Computed values

- Al2GaP2As (I4mm), +1% (110) biaxial strain: MS-PBEl cell volume per atom 17.4 Å3/atom
- Hf6CoGa2 (P-62m): PET-OMat-S (machine-learned potential) cell volume per atom 19.3 Å3/atom
- AlB2As3 (P63mc): PET-OMat-S (machine-learned potential) cell volume per atom 16.9 Å3/atom
- Ca2Pt2GaSn3 (Cm), 0.5 GPa: HSE12s cell volume per atom 21.7 Å3/atom
- Ca2In (P-62m): HSE12 cell volume per atom 33.5 Å3/atom [experimental value: Ca2In (Pnma): volume = 32.53 Å³/atom (diffraction)]
- C51H33Cl3O4S4 (P1), 2 GPa: DFT (LDA) (remark: doubtful: the cell isn't fully relaxed) cell volume per atom 9.2 Å3/atom [experimental value: C51H33Cl3O4S4 (P1) at ambient pressure: volume = 11.00 Å³/atom (150 K, diffraction)]
- ordered Hf0.5Zr0.25Ti0.25N (C2/m): DFT-r2SCAN cell volume per atom 11.2 Å3/atom
- RbScGaF7 (Amm2), +2.4% uniaxial strain along [001]: DFT-PBEsol cell volume per atom 13.6 Å3/atom
- SnS (Imm2), -2% uniaxial strain along [001]: vdW-DF3-opt1 cell volume per atom 24.1 Å3/atom [experimental value: unstrained SnS (Pnma): volume = 24.19 Å³/atom (diffraction)]
- PdHBr6 (C2/m): rev-vdW-DF2 cell volume per atom 26.0 Å3/atom
- ScInSe2 (R-3m): SevenNet-0 (machine-learned potential) cell volume per atom 26.1 Å3/atom
- EuSe2 (I4/mmm): DFT-PBEsol cell volume per atom 23.4 Å3/atom